Formula	Space group	Method	Mean atomic volume [Å3/atom]	experiment
monoclinic ordered GaSe₀.₇₅S₀.₂₅	Cm	r2SCAN+D3(BJ)	24	-
orthorhombic Cs₂GeF₂BrCl₃	Fmm2	PET-MAD-S 1.6 (machine-learned potential)	29	-
tetragonal AgCu₇	I4/mmm	PBEsol	12	-
triclinic Li₂AlGaTeSe₃	P1	PET-OMat-S (machine-learned potential)	25	-
tetragonal SrVAlS₄	P4/nbm	vdW-DF	25	-
tetragonal YAg₂Al₂	P4/nmm	PET-OMAD-S (machine-learned potential)	19	-
orthorhombic TiTaMo₂	Cmcm	SevenNet-0 (machine-learned potential)	16	-
monoclinic LiZnCl₃	C2/m	MACE-MPA-0+D3(BJ) (machine-learned potential)	23	-
orthorhombic perovskite potassium niobate	-	r2SCAN	13	volume 12.94 Å³/atom (diffraction)
orthorhombic Rb₂Hg₄ScAlTe₈	P222	r2SCAN	39	-
NiMoAlB2	C2/m	SOGGA	10	-
Sr2GeO4	Fddd	PBEsol	16	-